Computed values

We ran GGA-PBE on S substituting for Se (next to 3 Nb) in NbMoSe4 in P-6m2 (1 in 16) (remark: doubtful) and found that its electronic density of states near the Fermi level (within about 0.4 eV) is 0.385 states/eV per atom.

We ran GGA-PBE on C2 Si1 W1 in R3m and found that its electronic density of states near the Fermi level (within about 0.4 eV) is 0.401 states/eV per atom.

When a sheet of Pd2 Se2 Te4 Ti1 in P3m1 (2 ML) is calculated with DFT-LDA, the electronic density of states near the Fermi level (within about 0.2 eV) is 0.547 states/eV per atom.

When a neutral Sb-on-Te antisite (site 2 of 2) in a sheet of Sb3GaSe4Te2 (20-atom cell) is calculated with HSEsol (remark: doubtful: the run may have ended in a false, metastable or unconverged electronic or spin state), the E_vac − EF is 5.06 eV.

We ran GGA-PBE on Al2 Ca3 Ga1 Sb1 in Imm2 and found that its lowest q = 0 optical phonon frequency ν_opt (minus sign if imaginary) is 56.35 1/cm.

We ran GGA-PBEsol on YScIn2N4 in C2/m (remark: doubtful) and found that its directional harmonic mean hole mass ⟨1/mh*⟩⁻¹ is 0.610 m_0.

We ran GGA-PBEsol on a sheet of Sb2 Se2 Te1 and found that its ΔEf is -0.14 eV atom⁻¹.

We ran DFT-LDA on a neutral vacancy on the tungsten sublattice (next to 3 Se and 3 Te) in Se1 Te3 W2 in P3m1 (24-atom host supercell, chemical potentials taken from the elemental phases) (remark: doubtful: it includes the strain energy of another functional's geometry) and found that its energy of formation is 3.11 eV.

When C1 N2 Nb3 in Immm is calculated with GGA-PBE, the unit-cell parameter a is 3.131 Å, the lattice parameter b is 4.426 Å, the unit-cell parameter c is 9.519 Å, the density ρ is 8.024 g cm⁻³, the average nearest-neighbour interatomic distance is 2.189 Å and the minimum nearest-neighbour distance is 2.162 Å.

As measured, bulk Nb1 O4 Y1 (C2/c) has an optical gap of 4.4 eV (luminescence excitation spectrum). We ran GGA-PBEsol on a (001)-oriented surface of Nb1 O4 Y1 in P2/c (13.1 Å slab) and found that its computed band-gap energy is 3.36 eV.

We ran GGA-PBEsol on Bi2 Br1 O4 Y1 in P4/mmm and found that its computed largest gap near EF is 1.211 eV and its computed ε(lowest unoccupied) − ε(highest occupied) is 1.211 eV.

We ran MACE-MPA-0+D3(BJ) (machine-learned potential) on Hf1 O4 Ti1 in P2₁2₁2 and found that its cell volume per atom is 11.3 Å^3/atom.

We ran PET-OMat-S (machine-learned potential) on a neutral Zn vacancy (site 2 of 4) in MgZn2S3 in Cm (36-atom cell, from the pure elements) and found that its energy of formation is 3.96 eV.

We ran GGA-PBEsol on an aluminum dopant on a germanium site in Ge1 Si7 in R3m (1-in-4 replacement) (remark: doubtful: it includes the strain energy of another functional's geometry) and found that its substitution energy E_sub is 0.87 eV.

We ran MACE-MPA-0+D3(BJ) (machine-learned potential) on Hf1 N6 O3 Zr5 in Cm and found that its bulk modulus K is 204 GPa.

We ran GGA-PBEsol on a (001)-oriented surface of C3 Hf2 Zr1 in Immm (9.8 Å slab) and found that its electronic density of states near the Fermi level (within about 0.2 eV) is 0.331 states/eV per atom.

We ran PBE+D3(BJ) on a sheet of In1 Sb3 Te6 in Cm (2 ML) and found that its computed Eg (direct) is 0.480 eV.

When a sheet of In2 Se1 Te1 in R3m (layer number N = 1) is calculated with PBE+D3(BJ) (remark: doubtful), the conduction band minimum below the vacuum level is 4.16 eV.

We ran GGA-PBEsol on an oxygen dopant on a fluorine site in Cs2 Cu1 F6 in Fm-3m (with 16.7% oxygen) and found that its unit-cell parameter a is 8.807 Å, its ⟨dNN⟩ at the dopant site is 1.768 Å and its change in cell volume per atom is -1.487 %.

We ran GGA-PBEsol on Sn3Si2CGe4 in Imm2 and found that its cell volume per atom is 22.3 Å^3/atom.

We ran r²SCAN on the (100) surface of Cd3SSe2 in Imm2 (6.5 Å film) and found that its conduction band minimum below the vacuum level is 3.99 eV.

We ran PBE+D3(BJ) on V substituting for Mo (site 1 of 2) in W2Mo2S3Se5 in P3m1 (1 in 6) and found that its substitution energy E_sub is 0.05 eV.

As measured, Cd1 S5 Zn4 (alloy, F-43m) has a band gap of 3.25 eV (film, 190 nm, optical absorption). When a neutral cadmium-on-zinc antisite (site 1 of 4) in Cd1 S5 Zn4 in Cm (30-atom supercell) is calculated with HSE06@PBE, the computed largest gap near EF is 2.719 eV and the computed ε(lowest unoccupied) − ε(highest occupied) is 2.719 eV.

We ran r²SCAN on a (101)-oriented surface of Co2 P2 Sr1 in I4/mmm (10.6 Å slab) and found that its E_vac − EF is 4.43 eV.